Calculations on GeLu2TiO6 (R3) with optB88-vdW yield a formation energy of -3.16 eV atom⁻¹.
With DFT-PBEsol, we obtain for AuK2P (Cmcm) a formation energy of -0.47 eV atom⁻¹.
Calculations on a sheet of Hf2Pt2SeS7 with PET-MAD-S 1.6+D3(BJ) (machine-learned potential) yield a formation energy of -1.09 eV atom⁻¹.
With PET-MAD-S 1.6 (machine-learned potential), we obtain for In5Ag4Sn3 (Cm) a formation energy of 0.01 eV atom⁻¹.
Calculations on ZnHgS2 (P63mc) with DFT-PBEsol yield a formation energy of -0.48 eV atom⁻¹.
With PET-OMat-S (machine-learned potential), we obtain for Y3Au3Se4S2 (R3) a formation energy of -1.07 eV atom⁻¹.
Calculations on a sheet of Sb2Se2Te (R3m) (1 layer) with r²SCAN+D3(BJ) (remark: doubtful: it includes the strain energy of another functional's geometry) yield a formation energy of -0.17 eV atom⁻¹.
Calculations on BaSrZr2O6 (Fm-3m) with RPBE (remark: doubtful: it includes the strain energy of another functional's geometry) yield a formation energy of -3.07 eV atom⁻¹.
Calculations on VCdAgO4 (Pnma) with WC (remark: doubtful: it includes the strain energy of another functional's geometry) yield a formation energy of -1.55 eV atom⁻¹.
Calculations on SnHfS2Se2 (Pm) with r²SCAN+rVV10 (remark: doubtful: it includes the strain energy of another functional's geometry) yield a formation energy of -1.06 eV atom⁻¹.
Calculations on M'-YTaO4 (P2/c) with DFT-PBE yield a formation energy of -3.32 eV atom⁻¹. In experiments on YTaO4 (P2/c), the formation enthalpy is -2067 kJ/mol (M' monoclinic, powder, 298 K, oxide melt solution calorimetry with literature oxide enthalpies).
With revPBE, we obtain for WGeSi (I4mm) (remark: doubtful: it includes the strain energy of another functional's geometry) a formation energy of -0.08 eV atom⁻¹.